[r2SCAN+DMFT at 600 K with a fixed double counting, paramagnetic, with an assumed rate for phonons] Zr3Co8Ga (R3m, rhombohedral) (remark: with mostly assumed scattering): dc resistivity ρ at T = 600 K (DMFT) = 99 μΩ·cm, thermopower at 600 K from DMFT = -10.1 μV K⁻¹
[r2SCAN] Hg3SeS2 (Imm2, orthorhombic): incompressibility = 55 GPa
[r2SCAN's bands fitted to HSE06's (with spin-orbit coupling)] Cd2BeTe3 (Cc, monoclinic): energy gap Eg of the band structure used, at the HSE06+SOC level = 1.97 eV
[strained cells' levels (r2SCAN, without spin-orbit coupling)] epsilon-indium monoselenide (P-6m2, hexagonal): CBM deformation potential E_def = 3.9 eV
[an optimally tuned hybrid with spin-orbit coupling] zinc-blende cadmium telluride: theoretical bandgap = 1.61 eV; vs expt.: band gap = 1.5 eV (bulk)
[Meep, on r2SCAN+U with the gap of HSE06] AlWO4 (C2/m), gap: HSE06, wavelength: 295, period: 100, width: 30, height: 150: wire-grid polarizer extinction ratio at 295 nm = 28.4 dB, wire grid polarizer transmission (295 nm) = 54 %
[AMSET without the carriers' screening of phonons (r2SCAN's bands fitted to HSE06's, with spin-orbit coupling)] Cu2HgSiTe2S2 (C2, monoclinic): Seebeck coefficient calculated with AMSET at 600 K and an electron concentration of 10¹⁹ cm⁻³ = -197 μV K⁻¹, intrinsic electron–polar-phonon scattering rate at 600 K = 56.8 per ps, polar optical phonon (POP) fraction of intrinsic electron scattering at 600 K = 93 %
[r2SCAN] Sc2Pt4GaGe (P4/mmm, tetragonal): enthalpy of formation = -0.95 eV atom⁻¹
[HSE06] ReAlGe (I4mm): smallest HSE06 direct gap between the first and second conduction bands near the band edge (up to 5 eV) = 1.23 eV
[r2SCAN+rVV10] Er4Sb3 (I-43d) (remark: 4f moments left out; the magnetic order is undecided): max. atomic moment = 0.09 μ_B, saturation magnetisation μ_0M_s = 0.05 T, Fermi-level spin polarization magnitude = 2 %, energy gain of the FM state over the most stable alternative spin configuration = 1 meV per magnetic atom
[r2SCAN] NbPtSi(112) slab (Pnma, orthorhombic): surface energy γ = 1.98 J/m2
[Boltzmann equation in the hybrid HSE06] NiSi3P4 (I-42m, tetragonal), temperature: 300: HSE06-BTE ⟨κl⟩ at 300 K = 47.19 W/m-K, HSE06-BTE phonon thermal conductivity at 300 K, minimised over all directions = 43.03 W/m-K, ratio of maximum to minimum directional lattice thermal conductivity at 300 K from the Boltzmann transport equation with HSE06 = 1.15, average fractional linewidth Γ/ω at T = 300 K from the HSE06 phonon BTE = 0.40 %, relative coherence contribution to the lattice thermal conductivity at 300 K (BTE, HSE06) = 0.24 %; vs expt.: thermal conductivity = 10 W/(m K) (polycrystal, 300 K, PPMS thermal transport option)
[Boltzmann equation in r2SCAN] Sc2SiO5 (scandium oxyorthosilicate) (C2/c, monoclinic), temperature: 300: mean κ_lat at T = 300 K obtained by solving the phonon Boltzmann equation with r2SCAN force constants = 11.64 W/m-K, lattice thermal conductivity along the least conductive direction at 300 K (r2SCAN) = 10.84 W/m-K, r2SCAN Boltzmann-transport lattice thermal conductivity anisotropy (highest/lowest direction) at 300 K = 1.18, mean relative phonon linewidth at 300 K (BTE, r2SCAN) = 1.05 %, fractional contribution of intermode tunnelling to κph at T = 300 K from the phonon Boltzmann equation in r2SCAN = 6.10 %; vs expt.: Sc2SiO5 (monoclinic C2/c): thermal conductivity = 7.5 W/(m K) (single crystal, 303 K, undoped)
[r2SCAN] Zr2CuSi2(001) slab (C2/m, monoclinic): surface energy γ = 1.91 J/m2
[r2SCAN] Bi24V2O41 (P222, orthorhombic): volume = 16.2 Å3/atom
[r2SCAN] BaOsSi (P4/nmm): a* − b* = 13.7
[r2SCAN] WMn3B4 (Pmm2, orthorhombic): total magnetic moment per atom = 0.86 μB per atom
[HSE06] SiPN3 (P21): HSE06 BTE lattice thermal conductivity κL in the best-conducting direction at 300 K = 119.29 W/m-K, increase in lattice thermal conductivity on isotopic purification at 300 K (HSE06) = 0.8 %
[r2SCAN] MnGaGe (P4/nmm, tetragonal): enthalpy of formation = -0.12 eV atom⁻¹
[r2SCAN+rVV10] Ag6CrCl12 (R-3, rhombohedral): volume = 22.4 Å3/atom
[PBEsol] CoIn (P4/nmm): theoretical density = 8.00 g/cm^3, ΔE vs. competing phases = 172 meV per atom, DOS at EF = 0.87 per eV per atom
[r2SCAN] rocksaline MgMoN2: principal component of the electric field gradient at the nitrogen nucleus = -1.87 10²¹ V/m², nitrogen quadrupole asymmetry parameter = 0.00, ¹⁴N nuclear quadrupole coupling constant = 0.924 MHz
[r2SCAN] Pd2CuCd (I4/mmm): enthalpy of formation = -0.29 eV atom⁻¹
[r2SCAN+rVV10] Sc2RhIn (Fm-3m, cubic): enthalpy of formation = -0.69 eV atom⁻¹